First-principles data

Ga₇P₃As₄ (Imm2, no. 44) was studied in vdW-DF-C09, where its calculated widest band gap in the vicinity of the Fermi level equals 0.945 eV and its calculated highest occupied to lowest unoccupied eigenvalue gap equals 0.945 eV.
Within HSE, a neutral Hg-on-Cd antisite (site 3 of 3) in Cd3HgSe2Te2 (Pm) (32-atom cell) is found to have a calculated widest band gap in the vicinity of the Fermi level of 0.467 eV and a calculated highest occupied to lowest unoccupied eigenvalue gap of 0.467 eV.
Within HISS, the (100) surface of In2PAs (Pmn21) (10.6 Å film) is found to have an E_vac − E_VBM of 5.67 eV.
A neutral vacancy on the scandium sublattice (V_Sc) in Pt₂Sc₂Ba (I4/mmm, no. 139) (25-atom cell, μ_i = μ_i(pure element)) was studied in PET-MAD-S 1.6 (machine-learned potential), where its energy of formation equals 1.72 eV.
Within BEEF-vdW, Cu₆Co (R3̄m, no. 166) (remark: doubtful: it includes the strain energy of another functional's geometry) is found to have an E_form of 0.07 eV atom⁻¹.
Within r²SCAN, Ni substituting for Mo in A15 Mo3Si (Pm-3n) (1 in 24) is found to have a substitution energy of 1.33 eV.
Substitutional cadmium on the aluminum site (Cd_Al) (site 2 of 2) in Al₃GaN₄ (P4̄m2, no. 115) (substitution level 1/24) was studied in DD-r2SCANH, where its calculated widest band gap in the vicinity of the Fermi level equals 3.884 eV, its calculated highest occupied to lowest unoccupied eigenvalue gap equals 0.800 eV, its M_tot per cell equals 1 Bohr magnetons and its maximum atom-resolved spin moment equals 0.189 Bohr magnetons. In the lab, Al0.75Ga0.25N (alloy, wurtzite, P63mc) shows a band gap of 5.25 eV (film, 300 K, deep-UV photoluminescence).
A neutral vacancy on the tellurium sublattice (V_Te) (site 7 of 9) in a sheet of ZrHf₄STe₉ (30-atom cell, μ_i = μ_i(pure element)) was studied in GAM (remark: doubtful: it includes the strain energy of another functional's geometry), where its energy of formation equals 1.63 eV.